Calculations on Ga2B2AsP3 [Pm] with HSE06 yield a formation enthalpy of -0.24 eV/atom.
Calculations on eta-AuSn4 [Ccce] (-1.6% [001] uniaxial strain) with r2SCAN yield a cell length a of 6.524 angstrom, a b-axis lattice constant of 12.10 angstrom, a lattice constant c of 6.428 angstrom, a density ρ of 8.792 g cm⁻³, an avg. NN distance rNN of 2.891 angstrom and a minimum first-shell distance around Au of 2.891 angstrom. As measured, AuSn4 (Ccce) has a = 6.547, b = 11.757, c = 6.496 Å (X-ray diffraction, on the paper's own axes). As measured, unstrained AuSn4 (η, PtSn4 type, Aea2) has a density of 9.2 g/cm³.